First-principles data

Na5(CN2)2(N3) (space group Cm) was studied in HSE06, where its calculated smallest direct gap equals 4.42 eV.

In4Sr (space group No. 139) was studied in r2SCAN, where its solar absorptance of a flat surface equals 36 %, its plasmonic quality factor −ε1/ε2 at 633 nm equals 0.01, its reflectivity R(λ = 633 nm) equals 59 % and its light transmittance τv of a layer of thickness 10 nm under daylight illumination equals 14 %.

Within phonons alone in r2SCAN, at 300 K, Al4Ca (space group No. 139) is found to have a r2SCAN electron mean free path at 300 K of 9.2 nm.

NaBiO3 (space group R3c) (temperature: 300) was studied in Boltzmann equation in PET-MAD, on a structure that the potential relaxed and DFT didn't, where its ratio of coherences' conductivity κC to total lattice thermal conductivity at 300 K (Boltzmann equation, machine-learned force field) equals 8 %, its τ_4ph⁻¹/τ_tot⁻¹ for heat-carrying phonons at T = 300 K (machine-learned potential, Boltzmann equation) equals 9 % and its phonon MFP at 50% of cumulative κL at 300 K from the Boltzmann transport equation with an MLIP equals 26.3 nm.

PdTaCu3Te4 (space group No. 215) (temperature: 300, bands: hse06, carriers: holes, doping: 19) was studied in perturbation theory (r2SCAN), where its electronic dielectric constant supplied to AMSET equals 12.3.

Within r2SCAN+rVV10, thallium(I) selenite (space group No. 173) is found to have a formation energy per atom of -0.89 eV/atom.

CaNbO2N (space group Cc) was studied in r2SCAN+rVV10, where its V/N equals 12.6 Å3/atom.

BePt2 (space group No. 139) was studied in r2SCAN, where its V/N equals 12.7 Å3/atom.

InSiHSe4 (space group P21) was studied in r2SCAN+rVV10, where its V/N equals 24.4 Å3/atom.

Within HSE06+D3, hafnium diselenide (space group No. 166) is found to have a calculated Eg of 0.78 eV. As measured, HfSe2 (phase not stated) has a band gap of 1.13 eV (indirect, bulk).

sodium hydroxide (space group No. 57) was studied in HSE06, where its formation energy per atom equals -1.35 eV/atom. Experimentally, NaOH (Cmcm) has a formation enthalpy of -425.61 kJ/mol, or -1.4704 eV/atom (298.15 K).

Within HSE06, Rb2PtZn (space group P-3m1) is found to have a calculated Eg of 0.00 eV.

GaCu2KS3 (space group No. 40) was studied in DD-r2SCANH with spin-orbit coupling, where its calculated Eg equals 1.39 eV.

strontium nitride hydride (space group No. 166) was studied in HSE06, where its V/N equals 19.8 Å3/atom.

Within HSE06+D3, calcium iodide (space group No. 164) is found to have a calculated Eg of 4.36 eV. Measurements on it find a band gap of 6.0 eV.

SrBaK2As2 (space group No. 160) was studied in r2SCAN+rVV10, where its magnetic moment per atom equals 0.00 μB/atom.

CdB26N26 (space group P321) was studied in r2SCAN+D4, where its magnetic moment per atom equals 0.00 μB/atom.

Within r2SCAN, for the best-conducting or the mean polarisation, C54 TiGe2 (space group Fddd) (remark: above a zero of ε1 at 1.10 eV that is too damped to count) is found to have a lowest plasmon energy (best-conducting or mean polarization) of 18.36 eV.

Within r2SCAN+rVV10, NaScS2O8 (space group No. 12) is found to have a V/N of 12.7 Å3/atom.

Within r2SCAN, AlCu2Ni2 (space group No. 139) is found to have a formation energy per atom of -0.26 eV/atom.

Within r2SCAN, BiCaI (space group No. 129) is found to have a photon-energy span of the optically clear window above the lowest-lying plasmon mode of 0.00 eV, a width of the photon-energy range with indefinite permittivity of 2.03 eV, a CIELAB chroma of 32, a lightness L* of 74, a CIE a* of 13 and a color coordinate b* of 29.

MgLi2B2 (space group No. 166) was studied in r2SCAN with the coupling to phonons, where its Sommerfeld constant γ from r2SCAN equals 3.44 mJ/(mol K²).

Within r2SCAN, Ga6S7 (space group No. 156) is found to have an ε∞ of 5.66, a lowest Γ-point optical vibrational wavenumber of 7 cm-1 and a highest phonon frequency at Γ with the non-analytical term correction of 450 cm-1.

Within r2SCAN, Bi3S4 (space group No. 11) is found to have a charge-current spin polarization Pj (majority spin positive) of 0.0 %, a smallest principal value of the plasma frequency tensor of 1.11 eV, a maximum directional plasma frequency ωp,max of 4.99 eV, a resistivity–MFP product of 30.5 10⁻¹⁶ Ω m², a ρλ along the best axis of 19.6 10⁻¹⁶ Ω m² and a resistivity–mean free path product along the least favorable axis of 175.2 10⁻¹⁶ Ω m².

barium hydride (space group No. 129) was studied in r2SCAN+rVV10, where its formation energy per atom equals -0.64 eV/atom. In experiments on BaH2 (Pnma), the formation enthalpy is -178.7 kJ/mol (298 K, standard enthalpy quoted from the National Bureau of Standards tables).

MgSrH4 (space group No. 36) was studied in r2SCAN (remark: without LO-TO splitting), where its highest Γ-point phonon frequency equals 1435 cm-1.

TiGe2O6 (space group P-31m) was studied in r2SCAN, where its magnetic moment per atom equals 0.00 μB/atom.

BaAg2SiTe4 (space group No. 23) was studied in r2SCAN, where its formation energy per atom equals -0.63 eV/atom.

Ag2KCl3 (space group No. 71) was studied in r2SCAN, where its electronic dielectric constant supplied to AMSET equals 3.5, its valence-band deformation potential equals 3.0 eV and its POP share of the total hole scattering rate at 300 K (pure crystal) equals 93 %.

Within r2SCAN+rVV10, fluorite-type barium fluoride is found to have a magnetic moment per atom of 0.00 μB/atom.

Within r2SCAN+U, FeNiF6 (space group No. 2) is found to have a density ρ of 4.08 g/cm³ and an E_compound − E_competing phases of 24 meV per atom.

Within r2SCAN+rVV10, from the optical spectrum, Cu2KS2 (space group No. 84) is found to have a free-carrier plasma frequency ωp of 2.01 eV.